DFT results

At the HSEsol level, rhombohedral PbSnBr₆ [R3] shows a calculated band gap of 2.41 eV.

At the HSEsol level, the trigonal Mg₃Zn₂CdO₆ (101̄0) surface [P31m] (t_film = 10.0 Å) shows a calculated band gap of 3.30 eV.

At the PBEsol level, the rhombohedral Cd₂AsI (112̄0) surface [R3m] (t_film = 6.7 Å) shows a calculated band gap of 1.43 eV.

At the HSE06@PBE level, a sheet of rhombohedral ReAg₂Cl₆ [R3̄] (thickness of 2 layers) shows a calculated band gap of 2.45 eV.

At the HSE06@PBE level, the (001) surface plane of stishovite (SiO₂) [P4₂/mnm] (t_film = 6.7 Å) shows a calculated band gap of 4.40 eV. When bulk SiO2 (P42/mnm) is measured, the optical gap is 8.75 eV (single crystal, 290 K, optical absorption threshold).

According to r²SCAN+D3(BJ), a sheet of BiSbTe3 [P21/m] (1 layer) has a calculated band gap of 1.14 eV.

According to LDA, monoclinic In₂AlPAs₂ [Cm] has a calculated band gap of 0.66 eV.

According to r2SCAN, tetragonal Cd₃Hg₂SeTe₄ [I4̄m2] has a calculated band gap of 0.23 eV.

According to PBE, monoclinic InGa₂AlSb₄ [Pm] has a calculated band gap of 0.00 eV.

According to MS2, orthorhombic Bi₂Se₂IBr [Pmn2₁] (remark: doubtful: it relaxed to a cell whose proportions differ from the given one's by over 8%) has a calculated band gap of 1.73 eV.

According to HSE06, the (11-20) surface of ScInN2 [R-3m] (14.8 Å film) has a calculated band gap of 1.46 eV.

According to PBE, the (11-20) surface of MgCd3S2Te2 [R3m] (4.3 Å film) has a calculated band gap of 2.53 eV.

At the r²SCAN+rVV10 level, the D019 MoCo₃ (101̄0) surface (t_film = 13.3 Å) (remark: doubtful) shows a calculated band gap of 0.00 eV.

According to PBE, the (001) surface of ZrGeO4 [I41/a] (10.5 Å film) has a calculated band gap of 3.74 eV.

According to revTPSS, orthorhombic TiVMn₂B₂ [Fmm2] has a calculated band gap of 0.00 eV.

At the HSE06@PBE level, Ga3AlP4 [I-42m] shows a calculated band gap of 2.26 eV.

According to r2SCAN, Ga4CO4 [Cmc21] has a calculated band gap of 3.35 eV.

At the LDA level, the tetragonal Ni₂TlS₂ (101) surface [I4/mmm] (t_film = 10.7 Å) shows a calculated band gap of 0.00 eV. As measured, bulk Ni2TlS2 (ThCr2Si2-type tetragonal, I4/mmm) has a band gap of 0 eV (metallic, no gap).

At the PBE level, a (100) film of TiPt (thickness ~9 Å, Pd replacing the outermost Pt atoms) shows a calculated band gap of 0.00 eV.

According to HSE03, a sheet of BiSbSTe2 [R3m] (2 layers) has a calculated band gap of 0.69 eV.

According to r²SCAN+rVV10, orthorhombic RhCoNi₃ [Imm2] has a calculated band gap of 0.00 eV.

At the PBEsol+U level, orthorhombic RuNbO₄ [F222] shows a calculated band gap of 0.00 eV.

According to r²SCAN+D3(BJ)-ATM, a sheet of monoclinic Sn₂S₃Se [Cm] (thickness of 3 layers) has a calculated band gap of 1.21 eV.

At the PBE level, the (110) surface of chalcopyrite AgInS2 [I-42d] (6.3 Å film) shows a calculated band gap of 1.49 eV. In experiments on bulk AgInS2 (chalcopyrite, I-42d), the band gap is 1.9 eV.

According to PBEsol, the tetragonal Ru₂Al₃ (001) surface [I4/mmm] (t_film = 21.4 Å) has a calculated band gap of 0.00 eV.

According to HSE06@PBE, sphalerite ZnTe has a calculated band gap of 2.26 eV. Experiment gives ZnTe (F-43m) a band gap of 2.25 eV (sphalerite, at Γ).

According to r²SCAN+D3(BJ), 2H-SnS₂ has a calculated band gap of 1.75 eV. In experiments on it, the band gap is 2.48 eV (2H polytype, hexagonal layered, single crystal, 0 K, FTIR optical absorption).

At the PBE+D3(BJ) level, the wurtzite CdS (101̄0) surface [P6₃mc] (t_film = 10.7 Å) shows a calculated band gap of 1.65 eV. In the lab, bulk CdS (hexagonal, P63mc) shows a band gap of 2.42 eV.

According to vdW-DF-C09, the monoclinic NiFe (001) surface [C2/m] (t_film = 12.8 Å) has a calculated band gap of 0.00 eV.

At the HSE06@PBE level, the orthorhombic SrH₂ (001) surface (t_film = 10.8 Å) shows a calculated band gap of 4.03 eV.

According to r2SCAN, tetragonal NbAs₂ [I4/mmm] has a calculated band gap of 0.00 eV. As measured, NbAs2 (C2/m) has a band gap of 0 eV (a metal, no gap).

According to GW (G0W0 from PBE), beta-GaN has a calculated band gap of 2.54 eV. Experimentally, GaN (F-43m) has a band gap of 3.3 eV (zincblende, 0 K, direct).